compound	space group	system	method	remark	highest-frequency Γ mode without LO–TO splitting [cm^-1]	expt.
cubic strontium titanate	Pm-3m	biaxially strained by +1% in the (001) plane	GGA-PBE	without LO-TO splitting	509	unstrained SrTiO3 (cubic perovskite, Pm-3m): highest zone-centre phonon 546 cm⁻¹ (earlier experimental reports)
protactinium oxytribromide (PaOBr3)	C2/m	sheared by +1.2% between the [100] and [010] axes	rVV10	without LO-TO splitting	554	-
In2GaAlO6	P-6m2	+1% biaxial strain in the (11-20) plane	GGA-PBEsol	without LO-TO splitting	696	-
zinc tin nitride (ZnSnN2)	R3m	-	GGA-PBEsol	without LO-TO splitting	623	-
Al2As2GaP	Imm2	in the InAl2PAs2 lattice	GGA-PBE	without LO-TO splitting	375	-
MoSTe	R3m	-2.4% biaxial strain parallel to (0001), zero out-of-plane strain	rev-vdW-DF2	without LO-TO splitting	415	-
titanium carbide (TiC)	P63mc	-	PET-OMAD-S (machine-learned potential)	without LO-TO splitting	788	-
ScPb2BiO6	Amm2	-	GGA-PBEsol	without LO-TO splitting	638	-
CsAgO	I4/mmm	started as I4/mmm	GGA-PBEsol	without LO-TO splitting	503	-
Se3SnTeZr	-	two-dimensional (2D) nanosheet, ε_biax = +3% in plane	LDA	without LO-TO splitting	244	-
MgSe4Zn3	Cm	-	GGA-PBEsol	without LO-TO splitting	310	-
SnSrTi2O6	P4mm	-	SevenNet-l3i5 (machine-learned potential)	without LO-TO splitting	838	-
BC2N	P2221	-	GGA-PBE	without LO-TO splitting	1224	-
CsF2Rb	P4/mmm	-	PET-MAD-S 1.6 (machine-learned potential)	without LO-TO splitting	180	-
ZrNbN2	P4/mmm	-1.2% biaxial strain in the (110) plane	SevenNet-l3i5 (machine-learned potential)	without LO-TO splitting	505	-
L10 NiZn	P4/mmm	+1% [110] uniaxial strain, lateral dimensions fixed	GGA-PBE	without LO-TO splitting	244	-
CdO8Sc2Si2	P-3c1	-	MACE-MPA-0 (machine-learned potential)	without LO-TO splitting	1043	-
Na2TaNbO6	P4/mmm	-	LDA	without LO-TO splitting	907	-
AgCo2Ni	I4/mmm	-	EAM (force field)	without LO-TO splitting	259	-
cadmium iodide (CdI2)	-	two-dimensional (2D) nanosheet	PET-OMat-S (machine-learned potential)	without LO-TO splitting	137	-
Mo2S3Se	P3m1	+1.2% shear strain between [11-20] and [0001]	PET-OMAD-S+D3(BJ) (machine-learned potential)	without LO-TO splitting	461	-
AlB4InMn4	Cmmm	-	PET-OMat-S (machine-learned potential)	doubtful: it relaxed to a cell whose proportions differ from the given one's by over 8%; without LO-TO splitting	930	-
CdZnSeTe	R3m	-0.8% biaxial strain in the (0001) plane	Stillinger-Weber (force field)	without LO-TO splitting	300	-
antimony telluride (Sb2Te3)	-	two-dimensional (2D) nanosheet, ε_biax = +3% in plane	MACE-MPA-0+D3(BJ) (machine-learned potential)	without LO-TO splitting	172	-